Simulation summary

formula, space group, case, method, remark, result, experiment
CdAu2SiS4, Pmn2_1, -, HSE06, doubtful: it includes the strain energy of another functional's geometry, E_f -0.4 eV/atom, -
magnesium sulfide MgS, P4_2/mnm, -2% biaxial strain in the (110) plane, HSE06, -, theoretical lowest direct band-gap energy E_dir 4.562 eV, -
hcp Ba, P63/mmc, -, r2SCAN, -, "near-Fermi-level density of states (DOS, window half-width ≈ 0.2 eV) 1.579 states/eV per atom; average Fermi velocity 2.687 10⁵ m/s", -
sodium silver titanium fluoride Na2AgTiF7, Cm, -, evGW@r2SCAN, -, theoretical band gap 7.7 eV, -
AuInTe2, P1, -, HSE06, without LO-TO splitting, highest phonon wavenumber at q = 0 (without LO–TO splitting) 193 cm-1, -
rubidium zinc scandium bromide RbZnScBr6, P312, -, r2SCAN+D3(BJ)+SOC, -, hole effective mass (harmonic mean over directions) 1.317 m0, -
ordered VMo0.75W0.25, Fmmm, -, r2SCAN, -, E_f -0.1 eV/atom, -
Sr4Sb2O, I4mm, +1% uniaxial strain along [001], TASK, -, theoretical lowest direct band-gap energy E_dir 2.135 eV, -
strontium indium tin oxide SrIn2SnO6, R3, -, PBEsol, -, G_VRH 53.50 GPa; Young's modulus (Voigt–Reuss–Hill average) 142.4 GPa; single-crystal elastic constant C11 238.8 GPa; single-crystal elastic constant C12 129.4 GPa; single-crystal elastic constant C13 90.32 GPa; single-crystal elastic constant C33 187.4 GPa, -
lead oxide PbO2, I4_1/amd, -1.5% biaxial strain in the (100) plane, PBEsol, without LO-TO splitting, highest phonon wavenumber at q = 0 (without LO–TO splitting) 643 cm-1, unstrained PbO2 (P42/mnm): highest zone-centre phonon 653 cm⁻¹ (Raman)
Ba3SiSe5, I4/mcm, -, HSE06, -, average electron effective mass 0.49 m0, -
chalcopyrite MgSiP2, -, +2% uniaxial strain along [110], HSE06, -, theoretical band gap 1.9 eV, unstrained MgSiP2 (I-42d): band gap 2.2 eV
calcium magnesium phosphide CaMg5P4, P-3m1, +0.8% biaxial strain in the (0001) plane, PBEsol, -, ε(0) 19, -
ordered YTa0.5Nb0.5O4, C2, -, HSE06, doubtful: it includes the strain energy of another functional's geometry, "energy of mixing ΔE_mix (reference states: YTaO4 and YNbO4, both in space group C2/c) 0.272 meV atom⁻¹", -
ordered Ga0.75Al0.25P0.5As0.5, R3m, -, SG4, -, E_f -0.3 eV/atom, -
barium rhodium phosphide BaRh2P2, I4/mmm, -, SevenNet-l3i5 (machine-learned potential), -, volume per atom 20 Å3/atom, -